r²SCAN gives Ge1 Mn2 Ru1 (space group I-4m2, #119) a calculated bandgap energy of 0.0 eV.

r²SCAN predicts that Cu4 Li3 (space group R3, #146) has a calculated bandgap energy of 0.0 eV.

DD-RSH-CAM with spin-orbit coupling gives LiNbO3-type ZnSnO3 (space group R3c) a calculated bandgap energy of 4.4 eV. In experiments on it, the band gap is 3.4 eV.

GW (G0W0 from r2SCAN) predicts that cubic K2SiF6 has a calculated bandgap energy of 13.2 eV. Experiment gives it an optical gap of 9.6 eV (powder, 7.3 K, exciton peak in synchrotron VUV luminescence excitation spectrum).

r²SCAN gives alpha-Sr3(PO4)2 (space group R-3m, #166) a calculated bandgap energy of 6.5 eV.

r2SCAN+rVV10 gives Cd2 S1 Te1 (space group R3m, #160) a calculated bandgap energy of 0.4 eV.

DD-RSH-CAM with spin-orbit coupling gives Ba2SiS4 (space group P21/m) a calculated bandgap energy of 5.0 eV.

DD-RSH-CAM with spin-orbit coupling predicts that Li6 O4 Zn1 (space group P4_2/nmc, #137) has a calculated bandgap energy of 7.8 eV.

DD-RSH-CAM with spin-orbit coupling gives In1 K1 Te2 (space group I4/mcm, #140) a calculated bandgap energy of 1.9 eV.

HSE predicts that As16 S17 (space group P1, #1) has a calculated bandgap energy of 2.5 eV.

r²SCAN predicts that Hf1 O48 Pb15 Zr16 (space group Cm, #8) has a calculated bandgap energy of 0.0 eV.

DD-RSH-CAM with spin-orbit coupling predicts that Ca6 Hf1 O8 (space group Fm-3m, #225) has a calculated bandgap energy of 7.7 eV.

HSE predicts that P4 S13 V2 (space group P-1, #2) has a calculated bandgap energy of 2.4 eV.

HSE predicts that Ag1 Te2 Y1 (space group C2/m, #12) has a calculated bandgap energy of 1.5 eV.

HSE gives As6 Ca5 Sn2 (space group Pbam, #55) a calculated bandgap energy of 0.8 eV.

HSE predicts that O1 Se1 Zn2 (space group I-42d, #122) has a calculated bandgap energy of 1.8 eV.